Simulation summary

formula, space group, case, experiment, theory, remark, conduction-band effective mass [m₀]
Sn₃SiO₈, No. 148, -, -, mBJ, -, 0.25
ZnAl₂P₂I₂, No. 1, -, -, PBE, -, 0.39
Ge₂ZrTiO₈, No. 3, -, -, PBE, -, 1.67
Tl3SbS3, R3m, -, "electron mass 0.12 m_e (10 K, from exciton line shapes in wavelength-modulated reflection)", WC, -, 0.27
Mg₄SnSiO₈, No. 216, -, -, vdW-DF-C09, -, 0.32
zinc-blende BeS, F-43m, -2% uniaxial strain along [001], -, PBE, -, 0.38
barium metatitanate, No. 87, "+2% (001) biaxial strain, out-of-plane dimension fixed", "unstrained BaTiO3 (phase not stated): electron mass 10 m_e (smallest effective mass, slightly oxygen-deficient)", PBE, doubtful, 3.37
GaAlN₂, No. 156, -, -, PBEsol, -, 0.23